Calculated properties

compound; space group; case; measured; method; remark; computed band gap E_g [eV]
SiSSe; Cmmm; -; -; HSE06+D3(BJ); -; 3.03
YPdSn; P-62m; on the lattice of LaPdSn; -; HSE; -; 0.00
trigonal Hf2MoSiC4; P3m1, no. 156; -; -; HSE; -; 0.00
monoclinic CsKPb2O3; C2, no. 5; -; -; DSH+SOC; -; 2.63
wurtzite CdS; P63mc; +1% uniaxial strain along [0001]; unstrained CdS (wurtzite, P63mc): band gap = 2.45 eV; optB88-vdW; -; 0.96
rhombohedral Zr4Pt3NiGe4; R3m, no. 160; constrained to the Ti4Pt3NiGe4 lattice; -; HSE; -; 1.32
orthorhombic YTaN2O; Pmc21, no. 26; constrained to the LaTaN2O lattice; unstrained YTaN2O (alloy, Pnma): band gap = 2.1 eV (diffuse reflectance); HSE; -; 2.37
Fe3GaZn2; P6/mmm; -; -; HSE12; not the ground state; 0.00
orthorhombic CaZnGe; Cmcm, no. 63; -; -; HSE; -; 0.00
orthorhombic V2Ag; Fmmm, no. 69; -; -; HSE; -; 0.00
KBaBi; F-43m; on the lattice of KBaSb; -; HSE; -; 1.32
monoclinic Ca2ZnHgAs2; Cm, no. 8; -; -; HISS; -; 1.14